First-principles data

We ran r2SCAN meta-GGA on TiInN2 (P4/mmm) (1 + 1 superlattice) and found that its volume is 11 Å³ per atom.
Experiment gives KYS2 (R-3m) a volume of 25.54 Å³/atom (293 K, diffraction). When KYS2 (R-3m) is calculated with PET-OMat-S+D3(BJ) (machine-learned potential), the volume is 25 Å³ per atom.
When unstrained Li2Se (Fm-3m) is measured, the volume is 18.05 Å³/atom (diffraction). We ran DFT-LDA on antifluorite Li2Se (Fm-3m) (+1.5% biaxial strain in the (001) plane) and found that its volume is 17 Å³ per atom.
When YNaSe2 (R-3m, no. 166) is calculated with revPBE, the volume is 27 Å³ per atom.
We ran RPBE on MoNbN2 (P6_3/mmc, no. 194) and found that its volume is 11 Å³ per atom.
When ordered Mg0.5Zn0.5Se (R-3m, no. 166) (-1% (0001) biaxial strain) is calculated with SevenNet-l3i5 (machine-learned potential), the volume is 20 Å³ per atom.
As measured, Mg2SiO4 (Fd-3m) at ambient pressure has a volume of 9.36 Å³/atom (diffraction). We ran PET-MAD-S 1.6 (machine-learned potential) on Mg2SiO4 (Fd-3m) (at 2.5 GPa) and found that its volume is 9 Å³ per atom.
In the lab, TaInO4 (P2/c) shows a volume of 11.98 Å³/atom (diffraction). We ran PET-OMAD-S (machine-learned potential) on wolframite TaInO4 (P2/c, no. 13) and found that its volume is 12 Å³ per atom.
When MgGeN2 (R3m, no. 160) (+1.2% (0001) biaxial strain) is calculated with DFT (PBEsol), the volume is 12 Å³ per atom.
Experiment gives MoCaO4 (I41/a) a volume of 12.99 Å³/atom (298 K, diffraction). We ran DFT (PBEsol) on powellite (MoCaO4) and found that its volume is 13 Å³ per atom.
Experiment gives PtHfSi (Pnma) a volume of 15.91 Å³/atom (diffraction). We ran DFT (PBEsol) on PtHfSi (Pnma, no. 62) and found that its volume is 16 Å³ per atom.
As measured, Ba (Im-3m) has a volume of 62.50 Å³/atom (5 K, diffraction). When Ba (Im-3m, no. 229) is calculated with r2SCAN meta-GGA, the volume is 65 Å³ per atom.